When triclinic ordered CdS0.25Te0.625Se0.125 in P1, no. 1 is calculated with Stillinger-Weber (force field), the V/N is 31 A^3/atom. We ran HSE06 on orthorhombic RhPt2Zn in Cmmm, no. 65 (-4.5% biaxial strain in the (001) plane) and found that its V/N is 14 A^3/atom. When K4Cu4SeS3 in Imm2 (+2.4% biaxial strain in the (010) plane) is calculated with r²SCAN, the V/N is 23 A^3/atom. When monoclinic Ir2SbAsSe2 in P21, no. 4 (-2.25% uniaxial strain along [001]) is calculated with r²SCAN, the V/N is 19 A^3/atom. When orthorhombic SrAg2PbGe in Imm2, no. 44 is calculated with HSE06, the V/N is 25 A^3/atom. When orthorhombic Cu2SnTe3 in Imm2, no. 44 is calculated with SevenNet-0 (machine-learned potential), the V/N is 29 A^3/atom. When monoclinic ordered Rb0.5K0.5TlBr0.5Cl1.5 in Pm, no. 6 is calculated with PET-OMAD-S (machine-learned potential), the V/N is 33 A^3/atom. When rhombohedral ZrV2N3 in R32, no. 155 is calculated with r²SCAN, the V/N is 10 A^3/atom. When tetragonal ordered Mg0.2Cd0.8O in I-4, no. 82 (-0.75% uniaxial strain along [001]) is calculated with MACE-MPA-0 (machine-learned potential), the V/N is 16 A^3/atom. When monoclinic GaBiTe2 in C2/m, no. 12 is calculated with SG4, the V/N is 29 A^3/atom. We ran TM on TaAl in P-6m2 and found that its V/N is 17 A^3/atom. When rhombohedral Sb2S2Se in R-3m, no. 166 is calculated with HSE06+D3, the V/N is 25 A^3/atom. When monoclinic Lu2BiAsO8 in C2, no. 5 (-2.4% biaxial strain in the (001) plane) is calculated with r²SCAN, the V/N is 12 A^3/atom. We ran MACE-MPA-0 (machine-learned potential) on orthorhombic aluminum tantalate (AlTaO4) in Cmmm, no. 65 and found that its V/N is 11 A^3/atom. Experiment gives AlTaO4 (C2/m) a volume of 11.73 Å³/atom (diffraction). We ran r²SCAN on orthorhombic ordered Cd0.75Hg0.25S in Amm2, no. 38 and found that its V/N is 26 A^3/atom. We ran HSE06 on tetragonal Ba2AgCuS4 in P4/mmm, no. 123 and found that its V/N is 25 A^3/atom. When monoclinic Fe2AuC in C2/m, no. 12 is calculated with PET-OMat-S (machine-learned potential), the V/N is 12 A^3/atom. When rhombohedral ZrW2N3 in R32, no. 155 is calculated with OFR2, the V/N is 11 A^3/atom. When tetragonal Sc2HfGaC in P4/mmm, no. 123 is calculated with OFR2, the V/N is 17 A^3/atom. We ran HSEsol on monoclinic ordered Si0.5Sn0.5 in Cm, no. 8 (at 3 GPa) and found that its V/N is 25 A^3/atom. When tetragonal Ga2GeSe in I-42d, no. 122 (at 6 GPa) is calculated with HSE06, the V/N is 22 A^3/atom. When hexagonal titanium ditelluride (TiTe2) in P63mc, no. 186 is calculated with r2SCAN+D3(BJ), the V/N is 28 A^3/atom. Experimentally, TiTe2 (P-3m1) has a volume of 26.76 Å³/atom (diffraction). When orthorhombic tridymite (silica) in C2221, no. 20 (+0.8% uniaxial strain along [100]) is calculated with SCAN+rVV10, the V/N is 14 A^3/atom. When unstrained SiO2 (C2221) is measured, the volume is 15.08 Å³/atom (diffraction). When hexagonal vanadium disilicide is calculated with SevenNet-l3i5 (machine-learned potential), the V/N is 13 A^3/atom. Measurements on it find a volume of 12.82 Å³/atom (diffraction). We ran PBEsol on monoclinic ordered Ta0.75Nb0.25Ga in Cm, no. 8 and found that its V/N is 16 A^3/atom. When triclinic Hg2AsI2 in P-1, no. 2 (at 8 GPa) is calculated with PET-MAD-S 1.6+D3(BJ) (machine-learned potential), the V/N is 27 A^3/atom. When NaLuS2 in R-3m (-3% biaxial strain in the (0001) plane) is calculated with r²SCAN, the V/N is 21 A^3/atom. Experimentally, unstrained NaLuS2 (R-3m) has a volume of 21.69 Å³/atom (300 K, diffraction). We ran LDA on cubic Y2PdAg in Fm-3m, no. 225 and found that its V/N is 21 A^3/atom. We ran optB86b-vdW on tetragonal Pt2AuAl in P4/mmm, no. 123 and found that its V/N is 15 A^3/atom. We ran PET-OMat-S (machine-learned potential) on cubic lanthanum trialuminide (LaAl3) in Pm-3m, no. 221 and found that its V/N is 22 A^3/atom. We ran r²SCAN on orthorhombic YScPt4Zn6 in Immm, no. 71 and found that its V/N is 17 A^3/atom. We ran r2SCAN+D3(BJ) on Zr3SSe5 in P3m1 (at 4 GPa) and found that its V/N is 23 A^3/atom.